Calculated properties

Experiment gives Sb2Te3 (R-3m) a longitudinal speed of sound of 2900 m/s (bulk reference value), a transverse speed of sound of 1.75 km/s (polycrystal, 300 K, resonant ultrasound) and a Debye temperature of 160 K. SevenNet-l3i5+D3(BJ) (machine-learned potential) predicts that Sb₂Te₃ (antimony tritelluride) (No. 166) has a C44 of 26.04 GPa, a ν_VRH of 0.313, an isotropic aggregate VP of 3.062 km/s, a polycrystalline shear wave velocity of 1.597 km/s and an elastic-constant Debye temperature TD of 168.6 K.

Experimentally, VO2 (P21/c) at ambient pressure has a volume of 9.84 Å³/atom (diffraction). DFT-PBE predicts that VO₂ (vanadium(IV) oxide) (No. 87) (under an applied pressure of 5 GPa) has a V/N of 11.6 Å³ per atom.

DFT-PBEsol gives Al₂GaInSe₆ (No. 6) an electron band mass of 0.20 m₀.

PBEsol+D3(BJ) gives Sn₂ZnMg₃O₈ (No. 166) an enthalpy of formation of -2.22 eV atom⁻¹.

GLLB-SC gives Li₂K₂TeSe₃ (No. 156) (under an applied pressure of 0.5 GPa) an electron band mass of 0.47 m₀.

DFT-PBEsol predicts that GeBiGaSe₄ (No. 119) has a V/N of 24.9 Å³ per atom.

revPBE gives FeCoNi2 (Pmma) (on the lattice of FePtNi2) an average DOS within approximately ±0.2 eV of the Fermi level of 0.948 states/eV per atom, a spin polarization P close to the Fermi level of -67.01 % and a largest on-site spin moment of 2.924 Bohr magnetons.

DFT-PBEsol predicts that K2NiF4-type dicalcium germanate (under an applied pressure of 10 GPa) has a calculated min. direct gap of 4.391 eV.

In experiments on BaSnO3 (cubic perovskite, Pm-3m), the electron mass is 0.19 m_e (film, 1.6e+19 carriers per cm³, n-type doped). revPBE gives cubic barium tin oxide (-1.5% axial strain along [001] at fixed cross-section) an electron band mass of 0.14 m₀.

WC predicts that Hf₂LaNaO₆ (No. 123) has an electron band mass of 0.58 m₀.

In experiments on Ta2O5 (phase not stated), the formation enthalpy is -486 kcal/mol (298 K). TPSS gives Ta2O5 (Pmmn) (remark: doubtful: it includes the strain energy of another functional's geometry) an enthalpy of formation of -2.82 eV atom⁻¹.

DFT (LDA) predicts that AlGa₂ScN₄ (No. 6) has a mean bond length between the Sc site and its 4 nearest neighbours of 2.043 Å.

In experiments on Co (cubic close-packed (fcc), nanocrystalline, Fm-3m), the ordered moment is 1.8 μB (film, 21.6 nm, for Co, 300 K, SQUID magnetometry). DFT-PBE gives Co (cobalt metal) (No. 225) an average DOS within approximately ±0.2 eV of the Fermi level of 1.168 states/eV per atom, a ⟨vF⟩ of 3.755 10⁵ m/s, a spin polarization P close to the Fermi level of -73.67 % and a largest on-site spin moment of 1.650 Bohr magnetons.

DFT-PBE predicts that CuInH₂O₂ (No. 115) (under an applied pressure of 4 GPa) has a volumetric change of -5.714 %.

MACE-MPA-0 (machine-learned potential) gives KCuHgI4 (P222) (remark: without LO-TO splitting) an ω_max(Γ) of 123 cm^-1.

DFT-PBEsol gives GeBiSbSe₄ (No. 119) an enthalpy of formation of -0.20 eV atom⁻¹.

Experiment gives unstrained LaLuO3 (perovskite, Pnma) an optical gap of 5.6 eV. HSE06@PBE predicts that LaLuO₃ (lanthanum lutetium oxide) (No. 156) ((0001) biaxial strain, ε = -1.6%) has a calculated bandgap of 6.05 eV.

SevenNet-0 (machine-learned potential) gives Sn2FeNbO6 (P4/mmm) (remark: not the ground state) a V/N of 13.1 Å³ per atom.

DFT-PBEsol gives GaAlSc₃N₅ (No. 8) a harmonic average of the effective mass of holes over crystal directions of 0.450 m₀.

In experiments on BaSrTi2O6 (alloy, Pm-3m), the band gap is 3.46 eV (film, optical absorption edge). DFT-PBE gives BaSrTi₂O₆ (BST 50/50) (No. 123) ((100) biaxial strain, ε = -0.75%) a calculated bandgap of 1.77 eV.

DFT-PBE predicts that W₂SiC (No. 123) has an enthalpy of formation of 0.84 eV atom⁻¹.

DFT-PBEsol predicts that Hf₂CSi (No. 44) has a calculated bandgap of 0.00 eV.

DFT-PBE predicts that Fe₂OTe (No. 11) (keeping the Co₂OTe lattice) has an average DOS within approximately ±0.2 eV of the Fermi level of 0.523 states/eV per atom and a largest on-site spin moment of 2.877 Bohr magnetons.

PBE+D3(BJ) predicts that Hg2PBr (R3m) has an enthalpy of formation of -0.11 eV atom⁻¹.